Formula; Symmetry; System; Functional; Remark; Result; expt.
LiFeZr2O6; R3; -; Hartree-Fock; -; mean atomic volume 11.8 Å^3/atom; -
Ru7Pd; Im-3m; on the lattice of Fe7Pd; r²SCAN; without LO-TO splitting; ω_max(Γ) 328 cm⁻¹; -
KBaAs; F-43m; -; HSE06; doubtful; orientationally averaged effective hole mass (harmonic average) 1.183 m0; -
Hg3S2Se; C2/c; -; GGA-PBEsol; -; Debye characteristic temperature from elastic data 134.5 K; -
TiTaWAl; F-43m; -; SCAN; doubtful: the average over energy may be far from the value at the Fermi level itself, and can even change the other way; average DOS within approximately ±0.2 eV of the Fermi level 0.331 states/eV per atom; -
CdMg2Zn2STe4; Cm; -; GGA-PBEsol; -; formation energy -0.62 eV atom⁻¹; -
NaLi2BiCl6; R3; -; rSCAN; doubtful: it includes the strain energy of another functional's geometry; formation energy -1.70 eV atom⁻¹; -
HgSiPH; P3m1; -; HSE06; -; calculated bandgap energy 1.38 eV; -
TiSi5C6; P3m1; -; LDA; -; orientationally averaged effective hole mass (harmonic average) 0.813 m0; -
Hg2GeSiAs4; I-42m; -; GGA-PBEsol; -; mean atomic volume 24.7 Å^3/atom; -
iron sesquioxide (Fe2O3); R-3c; -; r2SCAN+rVV10; doubtful; mean atomic volume 10.3 Å^3/atom; volume 10.04 Å³/atom (diffraction)
α-Sr2VO4; I4/mmm; -; GGA-PBEsol; -; "average DOS within approximately ±0.2 eV of the Fermi level 0.324 states/eV per atom; electron spin polarization in an energy window around EF 82.45 %; maximum site-projected spin moment 0.632 μB"; -
Cd4SSe2Te; R3m; -; r²SCAN; -; "cell parameter a 4.364 angstrom; c-axis length 42.84 angstrom; density 5.410 g/cc; ⟨dNN⟩ 2.638 angstrom"; -
PdInNiSn2; P3m1; -; HISS; -; average DOS within approximately ±0.2 eV of the Fermi level 0.326 states/eV per atom; -
HgGaSbTe; R3m; -; PET-MAD-S 1.6 (machine-learned potential); -; mean atomic volume 32.0 Å^3/atom; -
Ga4AlP4Sb; Imm2; under biaxial strain of -3% in the (001) plane, other dimensions fixed; r²SCAN; without LO-TO splitting; ω_max(Γ) 478 cm⁻¹; -
Nb2C; P-3m1; -; HSE06; -; "average DOS within approximately ±0.2 eV of the Fermi level 0.231 states/eV per atom; mean magnitude of the group velocity on the Fermi surface 3.886 10⁵ m/s"; -
B5PAsSb3; R3m; biaxially strained by -1.5% in the (10-10) plane; GGA-PBEsol; without LO-TO splitting; ω_max(Γ) 779 cm⁻¹; -
GaAlB2N4; Pm; -; GGA-PBEsol; without LO-TO splitting; ω_max(Γ) 1010 cm⁻¹; -
ScAl5N6; P-4m2; biaxially strained by -1.6% in the (110) plane; evGW@r2SCAN; doubtful: the result may have an error that comes from the set-up or the analysis; calculated smallest valence-to-conduction band gap at the same k-point 4.600 eV; -
cubic zinc dioxide; -; biaxially strained by -4.5% in the (001) plane; AM05; -; calculated bandgap energy 2.14 eV; ZnO2 (Pa-3): band gap 4.6 eV (nanostructure, optical absorption)
Mg3Pd3In; R-3m; -; MS0; doubtful: it includes the strain energy of another functional's geometry; formation energy -0.66 eV atom⁻¹; -
W5Fe; P4/mmm; -; r²SCAN; -; "average DOS within approximately ±0.2 eV of the Fermi level 0.467 states/eV per atom; electron spin polarization in an energy window around EF 1.45 %; maximum site-projected spin moment 2.550 μB"; -
SrCaLa4C2Sn2; I4/mmm; -; r²SCAN; -; "density 5.567 g/cc; ⟨dNN⟩ 2.803 angstrom; cell parameter a 7.365 angstrom; c-axis length 10.39 angstrom; mean bond length at the Ca site for 2-fold coordination 2.528 angstrom; mean bond length at the Sr site for 2-fold coordination 2.668 angstrom"; -